DFT results

PtHgSn (F4̄3m) by PET-OMat-S (machine-learned potential) -> ΔH_f -0.24 eV atom⁻¹
GeSiN₂O (Cc), (010)-oriented surface, slab thickness = 11.2 Å by HSE06@PBE -> CBM depth below vacuum 3.60 eV
Al4InP3Sb2 (Cm) by DFT-PBE -> computed E_g 1.05 eV
Co₃NiB₂ (Fmm2), (110)-oriented surface, slab thickness = 7.2 Å by DFT-PBE -> average DOS within approximately ±0.2 eV of the Fermi level 1.092 states/eV per atom, spin polarisation near the Fermi level -56.17 %, maximum site-projected spin moment 1.584 Bohr magnetons
Mg₂CdZnS₄ (R3m), substitutional bromine impurity at the sulfur site (Br_S) (next to 3 Mg and 1 Zn), 1-in-16 replacement by DFT (LDA) (remark: doubtful: it includes the strain energy of another functional's geometry) -> substitution energy E_sub 1.41 eV
BaS, film, in (110) orientation,, with a thickness of about 11 Å by GLLB-SC -> computed direct band gap 4.068 eV
ordered Mg₀.₅Zn₀.₅O (Pmn2₁), (100)-oriented surface, slab thickness = 6.5 Å by HSE06@PBE -> computed direct band gap 3.996 eV [experimental value: Mg0.5Zn0.5O (alloy, P63mc): band gap 4.5 eV (film)]
Cs₂PdCl₄ (P4/mmm), neutral chlorine vacancy (V_Cl), calculated in a cell of 28 atoms by PBE0@PBE (remark: doubtful) -> computed widest gap in the density of states around E_F 2.749 eV
BiSbTe₃ (R3m), two-dimensional crystal, thickness of 3 layers by PBEsol+D3(BJ) (remark: doubtful) -> CBM depth below vacuum 4.56 eV
Li₅TlIn (R3m), (112̄0)-oriented surface, slab thickness = 9.1 Å by DFT (LDA) -> computed E_g 0.00 eV
Al₂CS (P3m1) by HSE06@PBE -> computed widest gap in the density of states around E_F 2.672 eV, computed HOMO-LUMO gap 2.672 eV
SrCu2Ga (R-3m) by PET-OMat-S (machine-learned potential) -> mean atomic volume 21.2 Å³ per atom [experimental value: volume 20.96 Å³/atom (diffraction)]
Pb₃Se₂Te (Immm), (001)-oriented surface, slab thickness = 19.8 Å by DFT-r2SCAN -> CBM depth below vacuum 4.01 eV
Pt₂Ni₃Cu (P2/m), (001)-oriented surface, slab thickness = 12.5 Å by DFT (LDA) -> E_surf 1.98 J/m²
MgZn₂Se₃ (P3m1), (112̄0)-oriented surface, slab thickness = 6.1 Å by DFT-HSE06 -> valence band maximum below the vacuum level 6.39 eV
ordered AlP₀.₅As₀.₅ (R3m), (112̄0)-oriented surface, slab thickness = 11.9 Å by TPSS -> valence band maximum below the vacuum level 5.55 eV
LaB₆ (Pm3̄m), (111)-oriented surface, slab thickness = 11.9 Å by DFT-PBE -> WF 4.08 eV [experimental value: work function 2.9 eV (single crystal, (111) face, thermionic and retarding methods)]
PbHgSe₂ (R3m) by DFT (LDA) -> bulk modulus B_0 28 GPa
TaMoSe₃Te (P3m1) by rSCAN (remark: doubtful) -> average DOS within approximately ±0.4 eV of the Fermi level 0.407 states/eV per atom
rocksalt CaS by DFT-PBEsol -> bulk modulus B_0 61 GPa [experimental value: bulk modulus 56.7 GPa (oldhamite, isothermal, high-pressure XRD)]
ferroelectric LiTaO₃, neutral tantalum antisite on the lithium site (Ta_Li), calculated in a cell of 40 atoms by WC -> computed widest gap in the density of states around E_F 2.602 eV, computed HOMO-LUMO gap 0.069 eV [experimental value: undoped LiTaO3 (R3c): band gap 4.8 eV (powder, UV-vis diffuse reflectance)]
RuIr (P6̄m2), neutral ruthenium vacancy (V_Ru), supercell of 36 atoms, under ruthenium-rich conditions by DFT-PBE (remark: doubtful: it includes the strain energy of another functional's geometry) -> defect formation energy 1.36 eV
Ga2AlB2P5 (R3m), (11-20) surface, 5.4 Å film by DFT-PBE (remark: doubtful: the cells may differ in a second way, such as a distortion that only some of them made, so their differences needn't come from the stated change) -> shortest interatomic distance 1.890 Å
WCrS₂Se₂ (P3m1), substitutional antimony impurity at the sulfur site (Sb_S) (next to 3 Cr), -2% (0001) epitaxial strain, dopant fraction 1/8 by PET-OMat-S+D3(BJ) (machine-learned potential) -> substitution energy E_sub 1.77 eV